DFT results

## C$_{10}$H$_{10}$Br$_{2}$N$_{2}$ (space group P$\bar{1}$, No. 2), at a pressure of 3 GPa
HISS results
computed electronic band gap: 2.18 eV

## ordered Ge$_{0.125}$Si$_{0.875}$ (space group Cm, No. 8), -0.8% equibiaxial strain in (010)
HSE06@PBE results
computed electronic band gap: 1.00 eV

## n-butane (C$_{4}$H$_{10}$), -2.4% equibiaxial strain in (001)
rVV10 results
computed electronic band gap: 6.94 eV

## ordered BaTe$_{0.5}$Se$_{0.5}$S (space group Pm, No. 6)
HSE06+D3(BJ) results
computed electronic band gap: 1.02 eV

## Hf$_{3}$S$_{4}$SeTe (space group P3m1, No. 156)
PBEsol results
computed electronic band gap: 0.00 eV

## ZnSnO$_{3}$ (zinc tin trioxide) (space group P4/mbm, No. 127)
TASK results
computed electronic band gap: 1.99 eV
expt.: ZnSnO3 (R-3): band gap 3.7 eV (powder, optical absorption)

## CrZn$_{3}$Se$_{4}$ (space group P$\bar{4}$3m, No. 215), AFM, alternating (111) planes
HSE06 results
computed electronic band gap: 0.00 eV

## Te$_{2}$Se (space group P$\bar{3}$m1, No. 164)
HSE06+D3(BJ) results
computed electronic band gap: 0.00 eV

## ordered PtSi$_{0.25}$Ge$_{0.75}$ (space group Pm, No. 6), +2% equibiaxial strain in (100)
LDA results
computed electronic band gap: 0.00 eV

## CdSnO$_{3}$ (cadmium metastannate) (space group R$\bar{3}$c, No. 167), -2% equibiaxial strain in (0001)
PBEsol results
computed electronic band gap: 0.91 eV
expt.: unstrained CdSnO3 (Pnma): band gap 3.0 eV (powder)

## InSiTe3, sheet, +3% biaxial strain in its plane
GW (G₀W₀@r2SCAN) results
computed electronic band gap: 1.92 eV

## LiIn$_{2}$GaI$_{4}$ (space group P2/m, No. 10)
HSE06 results
computed electronic band gap: 1.24 eV

## Al$_{6}$N$_{5}$As (space group R3, No. 146)
AM05 results
computed electronic band gap: 2.18 eV

## P$_{2}$TeS$_{8}$ (space group C2/m, No. 12)
HSE06+D3 results
computed electronic band gap: 1.78 eV

## Ir$_2$I$_5$Br (space group Cm)
rVV10 results
computed electronic band gap: 1.00 eV

## CO$_{2}$ (carbon dioxide) (space group Pbcn, No. 60)
GW (G₀W₀@PBE) results
computed electronic band gap: 10.32 eV

## MgCeNi$_{2}$P$_{2}$ (space group P$\bar{3}$m1, No. 164)
HSE12s results
computed electronic band gap: 0.00 eV

## ordered Hf$_{0.5}$Zr$_{0.5}$Ag$_{4}$ (space group C2/m, No. 12), +3.6% axial strain along [100] at fixed cross-section
HSE06 results
computed electronic band gap: 0.00 eV

## ordered In$_{0.6}$Ga$_{0.4}$Sb$_{0.4}$As$_{0.6}$ (space group Cm, No. 8)
HSE06 results
computed electronic band gap: 0.34 eV

## InNiSb (space group F-43m)
HSE06 results
computed electronic band gap: 0.00 eV

## CrHgTe$_{4}$ (space group P2/m, No. 10)
PBEsol results
computed electronic band gap: 0.00 eV

## TiGeO$_{4}$ (space group Cm, No. 8)
HSE06 results
computed electronic band gap: 4.18 eV

## Mn4Fe2PbGa (space group P-4m2)
PBEsol results
remark: not the ground state
computed electronic band gap: 0.00 eV

## Pd$_{5}$Bi (space group Cmme, No. 67), +0.75% uniaxial strain parallel to [100]
HSE06 results
computed electronic band gap: 0.00 eV